DFT results

## Cs4HfGeCl12 [R-3m]
PBEsol results
elastic constant C33: 20.50 GPa
elastic constant C44: 5.43 GPa
Poisson's ratio (Hill average): 0.272
longitudinal speed of sound in a polycrystal: 2.279 km/s
transverse speed of sound in a polycrystal: 1.276 km/s
elastic Debye temperature: 135.7 K

## wurtzite LiCl
PBEsol+U results
elastic constant C33: 34.69 GPa
elastic constant C44: 8.18 GPa

## C$_7$Si [P3m1]
PBE results
elastic constant C33: 972.4 GPa
elastic constant C44: 285.3 GPa
Poisson's ratio (Hill average): 0.124
Vickers hardness (empirical estimate): 50.43 GPa
longitudinal speed of sound in a polycrystal: 15.16 km/s
transverse speed of sound in a polycrystal: 9.930 km/s

## Li5ClBr4 [I4/mmm]
PBEsol+D3 results
elastic constant C33: 67.30 GPa
elastic constant C44: 22.82 GPa
Poisson's ratio (Hill average): 0.206
longitudinal speed of sound in a polycrystal: 4.331 km/s
transverse speed of sound in a polycrystal: 2.636 km/s
elastic Debye temperature: 325.3 K

## Zn$_3$CdSnSiO$_8$ [R3m]
PBEsol results
elastic constant C33: 218.1 GPa
elastic constant C44: 31.54 GPa
Poisson's ratio (Hill average): 0.417
longitudinal speed of sound in a polycrystal: 5.744 km/s
transverse speed of sound in a polycrystal: 2.166 km/s
elastic Debye temperature: 327.3 K

## rhombohedral GeSe
PBEsol results
elastic constant C33: 58.87 GPa
elastic constant C44: 45.85 GPa
Poisson's ratio (Hill average): 0.210
longitudinal speed of sound in a polycrystal: 4.115 km/s
transverse speed of sound in a polycrystal: 2.493 km/s
elastic Debye temperature: 293.6 K

## Al$_3$NAs$_2$ [I$\bar{4}$m2]
PBE results
elastic constant C33: 109.7 GPa
elastic constant C44: 56.58 GPa
Poisson's ratio (Hill average): 0.272
Vickers hardness (empirical estimate): 7.231 GPa
longitudinal speed of sound in a polycrystal: 6.408 km/s
transverse speed of sound in a polycrystal: 3.584 km/s

## alpha-MgCl2 [R-3m]
optB88-vdW results
elastic constant C33: 28.02 GPa
elastic constant C44: 5.55 GPa
Poisson's ratio (Hill average): 0.272

## NbSi$_3$C$_2$Ge$_2$ [P3m1]
GFN1-xTB (tight binding) results
elastic constant C33: 194.2 GPa
elastic constant C44: 22.76 GPa
Poisson's ratio (Hill average): 0.357
longitudinal speed of sound in a polycrystal: 5.633 km/s
transverse speed of sound in a polycrystal: 2.654 km/s
elastic Debye temperature: 348.3 K

## 2H-WTe$_2$
rVV10 results
elastic constant C33: 50.92 GPa
elastic constant C44: 17.19 GPa
Poisson's ratio (Hill average): 0.213

## MgZnO$_2$ [R3m]
PBEsol results
elastic constant C33: 220.7 GPa
elastic constant C44: 35.97 GPa

## Se [P3$_1$21]
RPBE+D3 results
remark: doubtful: it relaxed to a cell whose proportions differ from the given one's by over 8%
elastic constant C33: 78.75 GPa
elastic constant C44: 19.34 GPa
Poisson's ratio (Hill average): 0.234
longitudinal speed of sound in a polycrystal: 2.406 km/s
transverse speed of sound in a polycrystal: 1.419 km/s
elastic Debye temperature: 154.6 K
experimental value: Se (amorphous): Poisson's ratio = 0.322 (293 K), longitudinal speed of sound = 1.84 km/s (ultrasonic), transverse speed of sound = 0.96 km/s (290 K); Se (phase not stated): Debye temperature = 150 K (calorimetric, Debye fit near T/theta = 0.3)

## SnZnPF [P4/mmm]
r2SCAN results
elastic constant C33: 207.4 GPa
elastic constant C44: 18.21 GPa
Poisson's ratio (Hill average): 0.318
longitudinal speed of sound in a polycrystal: 4.006 km/s
transverse speed of sound in a polycrystal: 2.071 km/s
elastic Debye temperature: 259.4 K

## LiSr3NbO6 [R-3c]
r2SCAN+D3(BJ) results
elastic constant C33: 188.3 GPa
elastic constant C44: 44.75 GPa
Poisson's ratio (Hill average): 0.281
longitudinal speed of sound in a polycrystal: 5.943 km/s
transverse speed of sound in a polycrystal: 3.280 km/s
elastic Debye temperature: 452.6 K

## Rb$_2$InScSe$_4$ [I$\bar{4}$2m]
AM05 results
elastic constant C33: 68.89 GPa
elastic constant C44: 8.76 GPa

## PbWS$_4$ [I4$_1$/a]
PBEsol results
elastic constant C33: 45.22 GPa
elastic constant C44: 9.50 GPa
Poisson's ratio (Hill average): 0.371
longitudinal speed of sound in a polycrystal: 3.102 km/s
transverse speed of sound in a polycrystal: 1.405 km/s
elastic Debye temperature: 162.3 K

## alpha-quartz SiO$_2$ [P3$_2$21]
LDA results
elastic constant C33: 143.9 GPa
elastic constant C44: 50.72 GPa
Poisson's ratio (Hill average): 0.218
longitudinal speed of sound in a polycrystal: 5.716 km/s
transverse speed of sound in a polycrystal: 3.432 km/s
elastic Debye temperature: 502.0 K
experimental value: C33 = 107.2 GPa (quartz, single crystal, 293 K), C44 = 58.2 GPa (α quartz, single crystal), Poisson's ratio = 0.082 (trigonal, polycrystal, 293 K), longitudinal speed of sound = 6.05 km/s (quartz, isotropic average), transverse speed of sound = 4.09 km/s (295 K, Voigt-Reuss-Hill average of measured elastic constants), Debye temperature = 602 K (hexagonal, from elastic constants, from elastic data)

## SnGeSTe [R3m]
PBEsol results
elastic constant C33: 51.39 GPa
elastic constant C44: 33.60 GPa
Poisson's ratio (Hill average): 0.238
longitudinal speed of sound in a polycrystal: 3.761 km/s
transverse speed of sound in a polycrystal: 2.206 km/s
elastic Debye temperature: 245.5 K

## wurtzite ZnTe [P6$_3$mc]
LDA results
elastic constant C33: 109.0 GPa
elastic constant C44: 21.18 GPa

## ThCu$_4$Al$_8$ [I4/mmm]
PBEsol results
elastic constant C33: 178.1 GPa
elastic constant C44: 54.04 GPa
Poisson's ratio (Hill average): 0.288
longitudinal speed of sound in a polycrystal: 5.639 km/s
transverse speed of sound in a polycrystal: 3.076 km/s
elastic Debye temperature: 411.2 K

## Mg$_2$ZrTiO$_6$ [P4/mmm]
AM05 results
elastic constant C33: 341.1 GPa
elastic constant C44: 54.76 GPa

## CsTlPtCl$_3$Br$_3$ [R3m]
r2SCAN results
elastic constant C33: 27.10 GPa
elastic constant C44: 5.48 GPa

## Ga$_2$ScAlO$_6$ [R3]
PBE results
elastic constant C33: 297.4 GPa
elastic constant C44: 79.62 GPa
Poisson's ratio (Hill average): 0.300
longitudinal speed of sound in a polycrystal: 7.857 km/s
transverse speed of sound in a polycrystal: 4.198 km/s
elastic Debye temperature: 644.3 K

## ZrMoS$_4$ [P$\bar{6}$m2]
GFN1-xTB (tight binding) results
remark: doubtful: it relaxed to a cell whose proportions differ from the given one's by over 8%
elastic constant C33: 76.07 GPa
elastic constant C44: 7.16 GPa
Poisson's ratio (Hill average): 0.332

## In$_3$AlP$_4$ [P3m1]
PBEsol results
elastic constant C33: 141.9 GPa
elastic constant C44: 27.97 GPa
Poisson's ratio (Hill average): 0.293
Vickers hardness (empirical estimate): 5.143 GPa
longitudinal speed of sound in a polycrystal: 5.218 km/s
transverse speed of sound in a polycrystal: 2.824 km/s

## h-ScN [P63/mmc], started as P63/mmc
PBE results
elastic constant C33: 345.1 GPa
elastic constant C44: 130.2 GPa
Poisson's ratio (Hill average): 0.310
longitudinal speed of sound in a polycrystal: 8.394 km/s
transverse speed of sound in a polycrystal: 4.402 km/s
elastic Debye temperature: 614.3 K
experimental value: ScN (Fm-3m): Debye temperature = 721 K

## In$_3$GaTe$_2$Se$_2$ [P3m1]
PBE+D3(BJ) results
elastic constant C33: 33.84 GPa
elastic constant C44: 10.19 GPa
Poisson's ratio (Hill average): 0.260

## TaWS$_4$ [P$\bar{6}$m2]
rev-vdW-DF2 results
elastic constant C33: 59.14 GPa
elastic constant C44: 12.04 GPa

## rutile SnO2 [P42/mnm]
r2SCAN results
elastic constant C33: 434.8 GPa
elastic constant C44: 99.98 GPa
Poisson's ratio (Hill average): 0.293
experimental value: C33 = 449.6 GPa (single crystal), C44 = 103 GPa (single crystal, ultrasonic pulse superposition), Poisson's ratio = 0.29 (298 K)

## RbAu$_3$Se$_2$ [P$\bar{3}$m1]
PBE results
elastic constant C33: 9.48 GPa
elastic constant C44: 5.08 GPa
Poisson's ratio (Hill average): 0.331
longitudinal speed of sound in a polycrystal: 1.348 km/s
transverse speed of sound in a polycrystal: 0.678 km/s
elastic Debye temperature: 71.25 K

## hexagonal La$_2$O$_3$ [P$\bar{3}$m1]
PBE results
elastic constant C33: 129.6 GPa
elastic constant C44: 56.30 GPa

## hexagonal CdTe
LAK results
elastic constant C33: 69.92 GPa
elastic constant C44: 11.91 GPa
Poisson's ratio (Hill average): 0.326
longitudinal speed of sound in a polycrystal: 3.246 km/s
transverse speed of sound in a polycrystal: 1.651 km/s
elastic Debye temperature: 164.4 K
experimental value: CdTe (F-43m): Debye temperature = 162 K; CdTe (zincblende, F-43m): Poisson's ratio = 0.41, longitudinal speed of sound = 3.4 km/s (300 K), transverse speed of sound = 1.7 km/s (300 K)